{"compound": "Ti10O19", "space_group": "P-1", "method": "DFT-r2SCAN", "density [g/cm³]": 3.98, "energy above competing phases [meV/atom]": 9, "cohesive energy [eV/atom]": 6.77, "states at Fermi level [per eV per atom]": 0.09, "lab value": "Ti10O19 (phase not stated): cohesive energy 6.5508 eV per atom (0 K)"}
{"compound": "LaHo3(OH)12", "space_group": "P-6", "system": "pH: 7", "method": "a Pourbaix diagram (r2SCAN, with tabulated energies of ions and oxides)", "driving force to decompose in water at pH 7 and 1.23 V [eV per atom]": 0.03, "share of its atoms other than O and H that dissolve or leave as gas at pH 7 and 1.23 V [%]": 100, "volume of the solids with oxygen that it turns into at pH 7 and 1.23 V, over its own": 0.0}
{"compound": "ordered MgIn0.5Al1.5Te2Se2", "space_group": "P2", "system": "(021) facet", "method": "r2SCAN+rVV10", "remark": "may be polar", "surface energy [J/m²]": 0.6}
{"compound": "ordered Ga0.875Al0.125As", "space_group": "F-43m", "system": "(331) facet", "method": "r2SCAN+rVV10", "remark": "may be polar", "surface energy [J/m²]": 1.1}
{"compound": "Rb3VSe4", "space_group": "Pnma", "method": "the study of doping limits (r2SCAN+rVV10, against HSE06's band edges)", "n-type doping limit below the conduction-band bottom [eV]": -0.59}
{"compound": "ZnBeS2", "space_group": "Pmn2_1", "method": "DFT-r2SCAN", "net magnetic moment [μB per atom]": 0.0}
{"compound": "SnGe2", "space_group": "P-3m1", "system": "(01-11) surface", "method": "DFT-r2SCAN", "work function [eV]": 4.5}
{"compound": "Ca15Zn4BeO20", "space_group": "P1", "method": "r2SCANh", "volume [Å³ per atom]": 13}